Measurements on NaBrO3 (P213) find a formation enthalpy of -343 kJ/mol (cubic, 298 K). According to HSE06+D3, cubic sodium bromate (NaBrO₃) (P2₁3) has a formation energy of -0.57 eV per atom.

At the PBE level, δ-yttrium sesquisulfide (P2₁/m) shows a lattice constant a of 10.209 Å, a lattice constant b of 4.038 Å, a lattice constant c of 17.663 Å and a cell angle β of 98.61 degrees.

In the lab, SbO2 (Pna21) shows a volume of 12.90 Å³/atom (diffraction). At the vdW-DF3-opt2 level, cervantite (antimony(III,V) oxide) shows a volume of 13.2 Å³ per atom.

At the PBEsol level, tetragonal copper aluminum telluride (CuAlTe₂) (I4̄2d) shows a volume of 26.8 Å³ per atom.

Experiment gives BaTiO3 (P4mm) a smallest direct gap of 3.05 eV (tetragonal, single crystal, 298 K, from k^2 extrapolation, optical absorption edge). According to HSE06, tetragonal perovskite barium titanium oxide has a computed least direct gap of 3.89 eV.

According to PBE, α-strontium orthophosphate (R3̄m) has a computed band gap of 5.43 eV.

According to PBEsol, tetragonal Rh-Sn compound RhSn₂ (I4/mcm) has a formation energy of -0.44 eV per atom.

When NaV2O5 (Pmmn) is measured, the optical gap is 0.9 eV (single crystal, 300 K, ellipsometry). According to HSE06, NaV2O5 (Pmmn) has a computed least direct gap of 1.56 eV.

According to PBE+U, BiMnO3 (C2/c) (remark: the highest of several in any direction) has a LO phonon at Γ of 581 cm⁻¹.

When AlN (P63mc) is measured, the bulk modulus is 201 GPa. At the optB88-vdW level, 2H-aluminum nitride shows a bulk modulus of 197 GPa.

In the lab, ZnSb (Pbca) shows a formation enthalpy of -4.552 kcal/mol (298 K). According to HSE06, corrected for spin-orbit coupling, orthorhombic zinc monoantimonide has a formation energy of -0.10 eV per atom.

At the HSE06 level, ScAu2 (I4/mmm) shows a volume of 18.3 Å³ per atom.

Measurements on PtAl (P213) find a formation enthalpy of -47.95 kcal/mol (298 K). At the BEEF-vdW, with its ensemble's spread level, B20 PtAl (P213) shows a formation energy of -1.01 eV per atom.

At the HSE06, corrected for spin-orbit coupling level, monoclinic lead sesquioxide (Pb₂O₃) (P2₁/c) shows a computed band gap of 2.05 eV.

At the PBEsol level, 2-MnP4 (P-1) shows a formation energy of -0.47 eV per atom.

According to r²SCAN+rVV10, tetragonal zircon BiVO4 (I41/amd) has a cohesive energy of 5.30 eV per atom.